Simulation summary

When stannite CdCu$_{2}$GeSe$_{4}$ (I-42m, No. 121) is calculated with HSE06 hybrid DFT, the V/N is 23.4 Å^3/atom.
When Zr$_{2}$Si$_{3}$ (zirconium silicide) (Pmmn, No. 59) is calculated with r2SCAN meta-GGA, the formation energy from the elements is -0.78 eV per atom.
We ran r2SCAN+rVV10 on Li6TeO6 (R-3) and found that its computed smallest direct band-gap energy E$_{g}$,dir is 4.14 eV.
We ran r2SCAN with spin-orbit coupling on Au$_{3}$Tl$_{3}$As$_{2}$ (gold thallium arsenide) (R-3m, No. 166) and found that its signed inversion gap at the r2SCAN level (positive if normal, negative if inverted) is -0.44 eV.
We ran HSE06 hybrid DFT on AsClSi (Pnnm, No. 58) and found that its computed smallest direct band-gap energy E$_{g}$,dir is 3.01 eV.
When CsNa$_{2}$Ag$_{3}$Sb$_{2}$ (cesium sodium silver antimonide) (R-3m, No. 166) is calculated with r2SCAN+rVV10, the theoretical density is 5.40 g/cm3, the formation energy ΔE$_{cp}$ relative to the most competing phases is 11 meV atom⁻¹ and the E$_{coh}$ is 2.62 eV per atom.
When BCLi$_{2}$ (R-3m, No. 166) is calculated with r2SCAN+rVV10, for the best-conducting or the mean polarisation, the first plasmon energy E$_{p}$ (best-conducting or mean polarisation) is 2.14 eV.
When Ti2Ta2Cu3 (P6/mmm) is calculated with DFT (PBEsol), the logarithmic average phonon frequency ω$_{log}$ is 16.5 meV, the London penetration depth λ$_{L}$ in the clean limit is 56 nm, the clean-limit coherence length is 102 nm, the spread of SC gap Δ(k) over the FS is 53 % and the λ$_{ep}$⟨(ħω)²⟩ is 225 meV².
We ran r2SCAN+rVV10 on CdI$_{2}$Li$_{2}$Te (Imm2, No. 44) and found that its net magnetization is 0.00 μ_B/atom.
We ran r2SCAN meta-GGA on AlF$_{6}$Sb (R-3, No. 148) and found that its formation energy from the elements is -3.07 eV per atom.
We ran r2SCAN meta-GGA on Ti5Ru4Cu4 (I4/mmm) and found that its formation energy from the elements is -0.52 eV per atom.
When Ca$_{2}$Cu$_{2}$I (calcium copper iodide) (R-3m, No. 166) is calculated with DFT (PBEsol), the electrical resistivity at 300 K is 22.3 uOhm cm.
When Hf3TiO8 (I-42m) is calculated with r2SCAN, of the electrons alone, at long wavelengths, the index of refraction (n) is 2.235 and the refractive index anisotropy (Δn) is 0.130.
We ran HSE06 hybrid DFT on CrVO4-type GaO$_{4}$P (Cmcm, No. 63) and found that its computed smallest direct band-gap energy E$_{g}$,dir is 5.56 eV, its theoretical density is 4.38 g/cm3 and its formation energy ΔE$_{cp}$ relative to the most competing phases is 74 meV atom⁻¹. When GaO4P (P3121) is measured, the band gap is 7.1 eV. When GaO4P (trigonal, P3121) is measured, the density is 3.567 g/cm³.
We ran r2SCAN+D4 on ordered GaI$_{0.5}$Br$_{0.5}$ (Amm2, No. 38) and found that its minimum energy spacing between the highest and second-highest valence bands near the band edge is 0.82 eV, its hole effective mass in the lightest direction is 0.18 mₑ, its hole effective mass in the heaviest direction is 3.04 mₑ, its energy separation between the highest and second-highest valence bands at the VBM k-point is 1.04 eV, its average in-plane m$_{h}$* is 0.29 mₑ and its energy separation between the CBM and the opposite-spin conduction band edge is 0.00 eV.
We ran DFT (PBEsol) on Li$_{7}$Hg intermetallic (Pm-3, No. 200) and found that its theoretical density is 2.83 g/cm3 and its density of states at the Fermi energy is 0.37 per eV per atom.
We ran r2SCAN+rVV10 on CuTh$_{2}$N$_{3}$ (copper thorium nitride) (Immm, No. 71) and found that its V/N is 16.6 Å^3/atom.
We ran r2SCAN+rVV10 on F$_{4}$SW (I4mm, No. 107) and found that its theoretical density is 4.57 g/cm3, its formation energy ΔE$_{cp}$ relative to the most competing phases is 99 meV atom⁻¹ and its E$_{coh}$ is 4.82 eV per atom.
We ran r2SCAN meta-GGA on Ba$_{2}$CaGa$_{6}$ intermetallic (P6/mmm, No. 191) and found that its theoretical density is 5.02 g/cm3, its formation energy ΔE$_{cp}$ relative to the most competing phases is 16 meV atom⁻¹, its E$_{coh}$ is 3.15 eV per atom and its density of states at the Fermi energy is 0.35 per eV per atom.
When NaBaCoH$_{6}$ (sodium barium cobalt hydride) (F-43m, No. 216) is calculated with r2SCAN meta-GGA (remark: without LO-TO splitting), the highest phonon wavenumber at q = 0 (without LO–TO splitting) is 1799 cm⁻¹.
We ran r2SCAN+rVV10 on BaMgF$_{4}$ (barium magnesium fluoride) (Cmc2$_{1}$, No. 36) and found that its V/N is 14.2 Å^3/atom. In experiments on it, the volume is 14.43 Å³/atom (10 K, diffraction).
When NiBeSi3 (R3m) is calculated with r2SCAN meta-GGA, the net magnetization is 0.00 μ_B/atom.
When monoclinic H$_{2}$O$_{4}$PRb (P2$_{1}$/m, No. 11) is calculated with r2SCAN+rVV10, the computed bandgap is 5.99 eV.
When I$_{2}$Te$_{2}$Th (C2/m, No. 12) is calculated with r2SCAN+D4, averaged at 300 K, the avg. m$_{h}$* is 1.67 mₑ.
We ran DFT (PBEsol) on Nd3CuSnS7 (P63) and found that its theoretical density is 5.35 g/cm3. Measurements on it find a density of 5.267 g/cm³ (hexagonal, calculated from X-ray cell).
When CaZnGa intermetallic (P-6m2, No. 187) (wavelength: 350, thickness: 10) is calculated with DFT (PBEsol), the b* is 15, the chroma √(a*² + b*²) is 15, the solar absorption efficiency of a flat surface is 34 %, the daylight transmittance at a film thickness of 10 nm is 35 %, the spectral bandwidth of optical hyperbolicity is 0.00 eV and the ΔR between polarizations at 350 nm is 4 points.
We ran r2SCAN+rVV10 on K$_{2}$Se$_{3}$ (potassium selenide) (Cmc2$_{1}$, No. 36) and found that its static dielectric constant used in the polaron calculation is 8.6.
When BaIn2Ga2 (I4/mmm) (wavelength: 300, thickness: 10) is calculated with PBEsol, for the best-conducting or the mean polarisation, the first plasmon energy E$_{p}$ (best-conducting or mean polarisation) is 11.25 eV.
We ran r2SCAN meta-GGA on YMgPd (P-62m) and found that its electrical resistivity at 300 K is 58.0 uOhm cm.
When YRu intermetallic (Pm-3m, No. 221) is calculated with r2SCAN+rVV10, the net magnetization is 0.00 μ_B/atom.
When O3-lithium cobalt oxide is calculated with PET-OMAD, Reuss's bound at 300 K (on a structure that the potential relaxed and DFT didn't), the Reuss bulk modulus at 300 K from a machine-learning interatomic potential is 136 GPa. In the lab, it shows a bulk modulus of 141 GPa (layered rhombohedral (O3), powder, 300 K, high-pressure synchrotron XRD).
We ran r2SCAN meta-GGA on As$_{2}$CO$_{5}$ (P2$_{1}$2$_{1}$2$_{1}$, No. 19) and found that its V/N is 17.2 Å^3/atom.